1. Li8SiO6 in P63cm, +4.5% shear strain between [11-20] and [1-100]: rigid-ion Morse (force field) energy relative to the unstrained cell 2.362 meV/atom, shear stress 1.816 GPa
2. PtPd₂NiSi₄ in Pm, monoclinic, (010) plane strained biaxially by +2%: DFT-PBEsol lattice constant a 5.549 Å, lattice constant b 3.367 Å, lattice constant c 6.055 Å, density 8.500 g/cm³, mean distance to the nearest neighbour 2.387 Å, shortest distance from Ni to its first shell of neighbours 2.357 Å
3. GeBiSb₃S₇ in P3m1, trigonal: rVV10 volume 24.8 Å³/atom
4. CaHgOS in P6₃mc, hexagonal, (0001) plane strained biaxially by +0.8%: DFT-PBEsol energy relative to the unstrained cell 0.849 meV/atom, mean in-plane stress, positive in tension 0.866 GPa
5. 2H-Ag, -1% [0001] uniaxial strain: SCC-DFTB (tight binding) lowest optical phonon at the zone centre (negative if imaginary) 40.27 cm⁻¹
6. ordered Ba₀.₅Ca₀.₅ZrO₃ in Imm2, orthorhombic, -0.75% [100] uniaxial strain: DFT-PBE volume 14.2 Å³/atom
7. ordered Ga₀.₅Al₀.₅P in Cm, monoclinic, +1.2% [010] uniaxial strain: DFT-PBEsol hole mass (harmonic mean over directions) 0.349 m_e, energy relative to the unstrained cell 1.160 meV/atom, uniaxial stress, positive in tension 1.525 GPa
8. NiB in Pm3̄m, cubic: PET-OMat-S (machine-learned potential) volume 7.9 Å³/atom; vs experiment: NiB (Cmcm): volume = 8.02 Å³/atom (diffraction)
9. orthorhombic ZnSiN₂ in Pna2₁, orthorhombic, +1.5% [100] uniaxial strain: DFT-r2SCAN lattice constant a 5.316 Å, lattice constant b 6.224 Å, lattice constant c 5.016 Å, density 4.861 g/cm³, mean distance to the nearest neighbour 1.815 Å, shortest distance from N to its first shell of neighbours 1.736 Å; vs experiment: ZnSiN2 (Pna21): a = 5.246, b = 6.28, c = 5.022 Å (powder XRD, on the paper's own axes)
10. ordered Hf₀.₇₅Zr₀.₂₅O₂ in I4̄2m, tetragonal, lattice fixed to that of Hf₃TiO₈: DFT-PBEsol (remark: doubtful) hole mass (harmonic mean over directions) 1.188 m_e
11. BiSbSe₃, sheet, biaxial strain ε_∥ = -2%: DFT-r2SCAN energy relative to the unstrained cell 7.336 meV/atom, mean in-plane stress, positive in tension -2.015 N/m
12. SbB₄As₅ in R3m, rhombohedral: DFT-r2SCAN calculated band gap 0.00 eV
13. α-SnSe in Pnma, orthorhombic: rev-vdW-DF2 calculated smallest direct gap 0.692 eV; vs experiment: smallest direct gap = 1.06 eV (orthorhombic layered, single crystal, 300 K, spectroscopic ellipsometry)
14. MnFeSb in P4/nmm, on the lattice of MnFeAs: DFT (LDA) net moment 0.00 μB/atom
15. WS2, sheet: DFT-PBE calculated band gap 1.95 eV
16. gamma-VH₂ in Fm3̄m, cubic: DFT-r2SCAN lowest optical phonon at the zone centre (negative if imaginary) 1153 cm⁻¹
17. RuRh in P2/m, monoclinic: DFT-PBE mean distance from the Rh site to its 12 nearest neighbours 2.703 Å
18. Pb₂SnTiO₆ in Pmm2, orthorhombic: DFT-PBE (remark: without LO-TO splitting) top optical phonon 772 cm-1
19. Li₂GeO₃ in Cmc2₁, orthorhombic: rigid-ion Morse (force field) (remark: without LO-TO splitting) top optical phonon 912 cm-1
20. MgVAsO₆ in Cm, monoclinic: PET-MAD-S 1.6 (machine-learned potential) volume 12.4 Å³/atom
21. PtFeNi₂ in R3m, rhombohedral: PET-OMat-S (machine-learned potential) elastic constant C44 71.40 GPa, Poisson's ratio (Hill average) 0.308, longitudinal speed of sound in a polycrystal 5.036 km/s, transverse speed of sound in a polycrystal 2.652 km/s, elastic Debye temperature 379.8 K
22. Sn₂CGe in Pmm2, orthorhombic: DFT-PBE volume 22.5 Å³/atom
23. YScAl₂O₆ in P3̄m1, trigonal, (101̄0) plane strained biaxially by -1.2%: CHGNet 0.3.0 (machine-learned potential) energy relative to the unstrained cell 2.420 meV/atom, mean in-plane stress, positive in tension -2.902 GPa
24. L12 Fe₃Ge: DFT-PBEsol lowest optical phonon at the zone centre (negative if imaginary) 174.7 cm⁻¹
25. CoNi₄Cu₅ in P6̄m2, hexagonal: DFT-PBEsol spin polarisation near the Fermi level -24.34 %, largest spin moment on one atom 1.601 μB
26. Bi₂Te₂S, sheet, biaxial strain ε_∥ = +1%: PBE0@PBE electron affinity 4.30 eV
27. ZnSnO3 in R32, -2.4% biaxial strain in the (0001) plane: DFT (LDA) hole mass (harmonic mean over directions) 1.544 m_e
28. Ca₂PbF₆ in P3̄m1, trigonal, (112̄0) in-plane biaxial strain of +1%, no out-of-plane cell relaxation: DFT-PBE mean distance to the nearest neighbour 2.402 Å, shortest distance from Pb to its first shell of neighbours 2.534 Å, longest distance from Pb to its first shell of neighbours 2.657 Å
29. ordered Sn₀.₅Ge₀.₅O in Imma, orthorhombic: SCAN calculated band gap 0.46 eV
30. SnCO₄ in C2/m, monoclinic: DFT-PBEsol volume 13.2 Å³/atom
31. cubic perovskite LaCuO₃, P4/mmm starting geometry: r2SCAN+D4 (remark: doubtful: it includes the strain energy of another functional's geometry) energy of formation -2.33 eV/atom
32. Mo₅Ni in Cmmm, orthorhombic, under an applied pressure of 7.5 GPa: EAM (force field) volume 14.7 Å³/atom